Computed values

formula; method; result; experimental value
hydrophilite (calcium chloride); PET-MAD (a learned potential that was trained on r²SCAN), at its own relaxed structure and not DFT's; heat of formation -2.74 eV atom⁻¹; formation enthalpy -795.7 kJ/mol (298 K, experimental value from the JANAF tables)
AuBe5-type ZrNi5; r²SCAN+D3; "Zr spin magnetic moment m_s 0.11 Bohr magnetons; Ni spin magnetic moment m_s 0.68 Bohr magnetons"; -